Simulation summary

[HSE06 hybrid DFT] PbWO4I (C2/m): calculated direct gap E_g^dir = 2.28 eV, bandgap calculated with spin–orbit coupling (SOC) = 1.93 eV, calculated SOC-corrected minimum direct gap = 2.07 eV
[HSE06 hybrid DFT] Cs3RbCu2As2 (Pm): calculated direct gap E_g^dir = 1.69 eV, bandgap calculated with spin–orbit coupling (SOC) = 1.53 eV
[r2SCAN+rVV10] Li2PbGeBr6 (R3): calculated direct gap E_g^dir = 3.31 eV, bandgap calculated with spin–orbit coupling (SOC) = 2.63 eV
[HSE06 hybrid DFT] CuCrO2 (R-3m): calculated direct gap E_g^dir = 3.50 eV; vs measured: smallest direct gap = 3.24 eV (powder, 295 K, diffuse reflectance)
[r2SCAN+rVV10] FrRb2Au3P2 (R-3m): calculated direct gap E_g^dir = 1.44 eV, bandgap calculated with spin–orbit coupling (SOC) = 1.35 eV, calculated SOC-corrected minimum direct gap = 1.41 eV
[r2SCAN+rVV10] Cs2ThI8 (C2/m): calculated direct gap E_g^dir = 1.93 eV, bandgap calculated with spin–orbit coupling (SOC) = 1.84 eV
[HSE06 hybrid DFT] BaMnUO6 (P312): calculated direct gap E_g^dir = 3.64 eV, bandgap calculated with spin–orbit coupling (SOC) = 3.17 eV
[HSE06 hybrid DFT] C12H14N6O (Cc): calculated direct gap E_g^dir = 5.73 eV, bandgap calculated with spin–orbit coupling (SOC) = 5.73 eV
[r2SCAN+rVV10] C12H18N4O2 (C2/c): calculated direct gap E_g^dir = 3.73 eV
[r2SCAN+rVV10] Rb2TlCaBr5 (P4/mmm): calculated direct gap E_g^dir = 3.63 eV, bandgap calculated with spin–orbit coupling (SOC) = 3.29 eV
[HSE06 hybrid DFT] lutetium oxyhydroxide (LuO(OH)) (P2_1/m): calculated direct gap E_g^dir = 5.60 eV, bandgap calculated with spin–orbit coupling (SOC) = 5.50 eV
[r2SCAN+rVV10] C18H12Dy2O14 (P-1) (remark: 4f levels left out): calculated direct gap E_g^dir = 3.26 eV
[HSE06 hybrid DFT] Li3Tm3ZrS8 (R-3m) (remark: 4f levels left out): calculated direct gap E_g^dir = 2.54 eV
[HSE06 hybrid DFT] Cs4U3Mo3O20 (P1): calculated direct gap E_g^dir = 4.19 eV, bandgap calculated with spin–orbit coupling (SOC) = 3.70 eV, calculated SOC-corrected minimum direct gap = 3.70 eV
[HSE06 hybrid DFT] Ac2CuAlO6 (P4/mmm): calculated direct gap E_g^dir = 2.27 eV, bandgap calculated with spin–orbit coupling (SOC) = 1.94 eV
[HSE06 hybrid DFT] Sr3OsO6 (P-1): calculated direct gap E_g^dir = 1.08 eV
[HSE06 hybrid DFT] PdPtS4 (C2/m): calculated direct gap E_g^dir = 1.52 eV, bandgap calculated with spin–orbit coupling (SOC) = 1.13 eV, calculated SOC-corrected minimum direct gap = 1.53 eV
[HSE06 hybrid DFT] (NH4)2Pd(C2O4)2·2H2O (P2_1/c): calculated direct gap E_g^dir = 4.36 eV, bandgap calculated with spin–orbit coupling (SOC) = 4.31 eV
[HSE06 hybrid DFT] C12H11CdN5O6 (P-1): calculated direct gap E_g^dir = 4.47 eV, bandgap calculated with spin–orbit coupling (SOC) = 4.47 eV
[HSE06 hybrid DFT] Pr4(SeO3)2(SeO4)F6 (C2/c) (remark: 4f levels left out): calculated direct gap E_g^dir = 5.92 eV
[r2SCAN+rVV10] Na3Tl3PdBr8 (C2/m): calculated direct gap E_g^dir = 1.26 eV, bandgap calculated with spin–orbit coupling (SOC) = 1.16 eV
[HSE06 hybrid DFT] LiLaCe2N4 (Cmcm): calculated direct gap E_g^dir = 2.03 eV, bandgap calculated with spin–orbit coupling (SOC) = 1.70 eV
[HSE06 hybrid DFT] NaPtPaS3 (Cmcm): calculated direct gap E_g^dir = 1.46 eV, bandgap calculated with spin–orbit coupling (SOC) = 1.27 eV, calculated SOC-corrected minimum direct gap = 1.36 eV
[HSE06 hybrid DFT] C14H12O8S (P-1): calculated direct gap E_g^dir = 4.25 eV, bandgap calculated with spin–orbit coupling (SOC) = 4.25 eV
[HSE06 hybrid DFT] BaAuScSe3 (Cmcm): calculated direct gap E_g^dir = 1.77 eV, bandgap calculated with spin–orbit coupling (SOC) = 1.54 eV, calculated SOC-corrected minimum direct gap = 1.74 eV
[HSE06 hybrid DFT] K3SnGe2Br9 (P-3m1): calculated direct gap E_g^dir = 0.74 eV, bandgap calculated with spin–orbit coupling (SOC) = 0.50 eV, calculated SOC-corrected minimum direct gap = 0.50 eV
[GW (G₀W₀@r2SCAN)] Cd4OF6 (P4_2/nmc): calculated direct gap E_g^dir = 4.60 eV, quasiparticle residue at the top of the valence band = 0.77, Z factor at the conduction band edge = 0.86, bandgap calculated with spin–orbit coupling (SOC) = 4.58 eV, calculated SOC-corrected minimum direct gap = 4.58 eV
[HSE06 hybrid DFT] C18H20N2NiO4 (P-1): calculated direct gap E_g^dir = 3.22 eV, bandgap calculated with spin–orbit coupling (SOC) = 3.18 eV
[HSE06 hybrid DFT] C8H6N2O4 (C222_1): calculated direct gap E_g^dir = 3.62 eV, bandgap calculated with spin–orbit coupling (SOC) = 3.37 eV
[HSE06 hybrid DFT] Pb(OH)Br (Pnma): calculated direct gap E_g^dir = 4.16 eV, bandgap calculated with spin–orbit coupling (SOC) = 3.77 eV, calculated SOC-corrected minimum direct gap = 3.79 eV
[HSE06 hybrid DFT] C5H5ClN2 (P2_1/c): calculated direct gap E_g^dir = 3.85 eV, bandgap calculated with spin–orbit coupling (SOC) = 3.82 eV
[HSE06 hybrid DFT] C11H21AlO6 (P-1): calculated direct gap E_g^dir = 5.11 eV, bandgap calculated with spin–orbit coupling (SOC) = 5.11 eV